Simulation summary

| formula | space group | system | functional | remark | volume [Å³/atom] | measured |
|---|---|---|---|---|---|---|
| lutetium niobate | P2/c, #13 | - | DFT-PBE | - | 11.9 | - |
| ordered Zr0.5Ti0.5S2 | P2_1, #4 | - | SevenNet-0 (machine-learned potential) | - | 19.0 | - |
| ordered CsTlI1.5Cl1.5 | R3m, #160 | (0001) in-plane biaxial strain of -0.5% | SevenNet-l3i5 (machine-learned potential) | - | 43.0 | - |
| AuLi2AsTe4 | P-42m, #111 | (110) in-plane biaxial strain of -1.6% | PBE+D4 | - | 29.1 | - |
| HfZrCN | P3m1, #156 | uniaxial strain ∥ [1-100]: -2.4% | optB88-vdW | - | 12.1 | - |
| L10 FeNi | - | (001) in-plane biaxial strain of +2% | PET-OMat-S (machine-learned potential) | - | 11.4 | unstrained FeNi (P4/mmm): volume = 11.49 Å³/atom (diffraction) |
| AlBN2 | P3m1 | - | rev-vdW-DF2 | - | 7.9 | - |
| fluorite-type PtSn2 | Fm-3m | -1.6% biaxial strain in the (001) plane | DFT-PBEsol | - | 22.1 | unstrained PtSn2 (Fm-3m): volume = 22.19 Å³/atom (diffraction) |
| ordered Ga0.5Al0.5As | R3m, #160 | (0001) in-plane biaxial strain of -1.6% | MACE-MPA-0 (machine-learned potential) | - | 23.0 | - |
| MgZnHf2O6 | R3 | - | MACE-MPA-0+D3(BJ) (machine-learned potential) | - | 11.6 | - |
| GaBP2 | P-4m2, #115 | - | DFT-PBE | - | 15.9 | - |
| SiPBr | Ima2, #46 | uniaxial strain ∥ [001]: +1% | PBE+D3(BJ) | - | 26.4 | - |
| SrHfO3 | Imma | -0.5% uniaxial strain along [100] | PET-MAD-S 1.6 (machine-learned potential) | - | 13.6 | - |
| C15 KBi2 | - | (001) in-plane biaxial strain of +3.6% | PET-MAD-S 1.6 (machine-learned potential) | - | 37.1 | - |
| tin nitride | P6_3/m, #176 | optimized at 20 GPa from an initial P63/m cell | MACE-MPA-0 (machine-learned potential) | - | 15.1 | - |
| Na2CoGeO4 | P-3m1, #164 | - | DFT-PBEsol | - | 12.4 | Na2CoGeO4 (Pc): volume = 13.38 Å³/atom (diffraction) |
| GeSiO4 | P21/c | - | DFT-PBEsol | - | 8.6 | - |
| InGa3Al2As6 (indium gallium aluminum arsenide) | C2, #5 | - | PET-OMat-S+D3(BJ) (machine-learned potential) | - | 23.7 | - |
| silver copper sulfide | Cmcm, #63 | (010) in-plane biaxial strain of -3.6% | DFT-PBE | - | 18.4 | unstrained AgCuS (Cmcm): volume = 18.00 Å³/atom (diffraction) |
| GeBi3SbSe7 | P3m1, #156 | - | r2SCAN+rVV10 | - | 27.4 | - |
| ordered NbWSe3.5Te0.5 | Cm, #8 | (100) in-plane biaxial strain of +3% | GFN1-xTB (tight binding) | - | 19.2 | - |
| ZnCdO2 | P4/mmm | +3.6% biaxial strain in the (100) plane | SCAN | - | 12.1 | - |
| Fe2CoMn | R3m | - | MEAM (force field) | - | 11.7 | - |
| LiCdH2 (lithium cadmium hydride) | P4/mmm, #123 | - | MACE-MPA-0 (machine-learned potential) | - | 12.2 | - |
| HgAuAlO4 (mercury gold aluminum oxide) | R3m, #160 | - | DFT-PBEsol | - | 12.6 | - |
| Cs6OCl4 | R-3c, #167 | - | MACE-MPA-0 (machine-learned potential) | - | 40.8 | volume = 38.18 Å³/atom (diffraction) |
| LiNbO3 | R3m | - | SevenNet-l3i5 (machine-learned potential) | - | 13.0 | LiNbO3 (R3c): volume = 10.62 Å³/atom (300 K, diffraction) |
| ordered Ta0.5Nb1.5CN | Pmm2, #25 | (001) in-plane biaxial strain of +1.5% | PET-OMAD-S (machine-learned potential) | - | 11.2 | - |
| InAlO3 (indium aluminum oxide) | R3m, #160 | (10-10) in-plane biaxial strain of -2.25% | DFT-PBEsol | - | 10.8 | - |
| ordered WS1.5Te0.5 | P-3m1, #164 | P3m1 atomic arrangement with 5% mixed pairs | PBE+D3(BJ) | - | 18.9 | - |
| Al4PN3 | P-43m, #215 | - | PBE+D3 | - | 12.8 | - |
| tetragonal perovskite PTO | - | (001) in-plane biaxial strain of -1.6% | DFT-PBE | doubtful: it relaxed to a cell whose proportions differ from the given one's by over 8% | 14.0 | unstrained PbTiO3 (P4mm): volume = 12.63 Å³/atom (diffraction) |